Simulation summary

* CoSc6Sb2 [#189], (10-10) facet, treated as non-magnetic: PBEsol γ_surf 1.2 J/m2
* Fe2ZnS4 [#7], transition: Curie: HSE06 fit to orders Curie temperature T_C in the mean-field approximation (energy-mapping method, HSE06) 1493 K, θ_CW (HSE06, fit to magnetic configurations) -1684 K, spin-wave bandwidth (HSE06, total-energy mapping) 164 meV
* In2Si2O7 [C2/m]: AFQMC on the volume (with the RPA's size correction) volume from auxiliary-field quantum Monte Carlo 11.93 Å³/atom, ΔV/V (AFQMC − DFT) -0.5 %, AFQMC bulk modulus 175 GPa [experiment: volume 11.89 Å³/atom (300 K, diffraction)]
* RhRe6B [#187]: r2SCAN elastic shear modulus 171 GPa, Young's modulus (Y) 446 GPa
* Be5CN2 [#166]: r2SCAN mean atomic volume 6 Å³/atom
* Cd2Cu2O5 [#43]: r2SCAN crystallographic density D_x 6.96 g/cm^3, formation energy with respect to competing phases 85 meV/atom, cohesive energy 3.55 eV per atom
* Mn11V3Nb4 [#164], (01-12) facet: r2SCAN γ_surf 2.3 J/m2
* Fe6CoRh2 [I4/mmm]: r2SCAN crystallographic density D_x 8.91 g/cm^3, formation energy with respect to competing phases 10 meV/atom, cohesive energy 5.02 eV per atom, DOS at E_F 0.45 per eV per atom
* CaCoCrWSe6 [P-31c]: r2SCAN mean atomic volume 24 Å³/atom
* Al2C [#164]: r2SCAN mean atomic volume 14 Å³/atom
* BaGeO6S [#2]: r2SCAN+rVV10 mean atomic volume 14 Å³/atom
* V3LiOF11 [#4]: r2SCAN+U+rVV10 (remark: the magnetic order is undecided) largest atomic magnetic moment 0.78 Bohr magnetons, J_s 0.00 T, energy change from FM to the most stable non-FM ordering -2 meV per magnetic atom